First-principles data

MACE-MPA-0 (machine-learned potential) gives rhombohedral aluminium carbide (+3% uniaxial strain parallel to [0001]) a volume per atom of 11.9 Å3/atom. Experimentally, unstrained Al4C3 (R-3m) has a volume of 11.42 Å³/atom (diffraction).
PBEsol gives tetragonal Rh2Al (I4/mmm) a volume per atom of 13.5 Å3/atom.
PBE predicts that rhombohedral MgGeSi2O6 (R3) has a volume per atom of 13.1 Å3/atom.
LDA gives trigonal WSnSeTe3 (P3m1) (external pressure of 2 GPa) a volume per atom of 25.0 Å3/atom.
PET-MAD-S 1.6 (machine-learned potential) predicts that hexagonal NbTaN2 (P-6m2) (P-6m2 atomic arrangement with 25% mixed pairs) has a volume per atom of 10.7 Å3/atom.
r²SCAN+rVV10 predicts that WCrO6 (Amm2) has a volume per atom of 13.4 Å3/atom.
PBE predicts that rhombohedral Bi2AlIn (R-3m) (+1.5% uniaxial strain parallel to [0001]) has a volume per atom of 29.3 Å3/atom.
PBEsol gives NdMo6Te8 (R-3) a volume per atom of 24.0 Å3/atom.
BLYP predicts that Au2AgSn (P-6m2) (+0.8% biaxial strain in the (0001) plane) has a volume per atom of 24.7 Å3/atom.
PBE predicts that Pt3Au (Pm-3m) has a volume per atom of 16.1 Å3/atom.
PBEsol predicts that orthorhombic Cu5Cl3Br2 (Immm) has a volume per atom of 16.9 Å3/atom.
RPBE gives trigonal TiTaC (P3m1) a volume per atom of 13.8 Å3/atom.